* tetragonal Mo₂B: HSE06 density of states within about 0.4 eV of the Fermi level 0.479 states/eV per atom
* Zr3AlC (Pm-3m): PET-OMat-S (machine-learned potential) formation energy -0.56 eV/atom
* CuAgP2N4 (I-4), 1 + 1 superlattice: LDA (remark: doubtful: it includes the strain energy of another functional's geometry) formation energy -0.49 eV/atom
* tetragonal CrCoCuIn (P4/nmm), 1 + 1 superlattice: PBEsol density of states within about 0.4 eV of the Fermi level 0.906 states/eV per atom, spin polarisation near the Fermi level 46.13 %, largest spin moment on one atom 2.472 μB, magnetocrystalline anisotropy (positive for an easy axis) 0.078 meV/atom, magnetocrystalline anisotropy per volume (positive for an easy axis) 0.931 MJ/m³, orbital moment of the most magnetic element -0.016 μB
* hexagonal UAuSn (P6₃/mmc): HSE06 density of states within about 0.4 eV of the Fermi level 0.524 states/eV per atom, spin polarisation near the Fermi level 9.68 %, largest spin moment on one atom 2.531 μB; vs experiment: UAuSn (alloy, P63/mmc): ordered moment 1.1 μB (for U, neutron powder diffraction)
* tetragonal NiZnGa (P4₂/mmc): PET-OMat-S (machine-learned potential) bulk modulus 105 GPa
* orthorhombic Zr₄In₂AlGa (Cmmm), 2 + 2 superlattice: r2SCAN (remark: doubtful: the k-mesh, or the interpolation on it, may be too coarse) density of states within about 0.4 eV of the Fermi level 0.605 states/eV per atom
* Fe2CoNi2Ir7 (Cmmm), 1 + 1 superlattice: r2SCAN (remark: doubtful) formation energy -0.02 eV/atom
* orthorhombic TaSi (Pnma): r2SCAN formation energy -0.42 eV/atom
* hexagonal ordered AlAs₀.₅P₀.₅ (P-6m2), 3 + 3 superlattice: LAK density of states within about 0.4 eV of the Fermi level 0.152 states/eV per atom
* Ba2AlGaSn2H2 (P3m1), 2 + 2 superlattice: PET-MAD-S 1.6 (machine-learned potential) volume 24.2 Å³/atom
* tetragonal LaRuIrAsSi (P4mm), 1 + 1 superlattice: r2SCAN+rVV10 density of states within about 0.4 eV of the Fermi level 0.433 states/eV per atom
* orthorhombic NiIrGe₂ (Pmc2₁), 1 + 1 superlattice: MACE-MPA-0 (machine-learned potential) bulk modulus 148 GPa
* NbMnFe (Imma): r2SCAN volume 12.7 Å³/atom
* rhombohedral Ca₂La₂Zn₂Al (R-3m), 2 + 2 superlattice: TM density of states within about 0.4 eV of the Fermi level 1.050 states/eV per atom
* cubic YGa₂ (Fd-3m): PBEsol density 6.683 g/cm³, mean distance to the nearest neighbour 2.873 Å, lattice constant a 7.685 Å, mean distance from Y to its 16 nearest neighbours 3.222 Å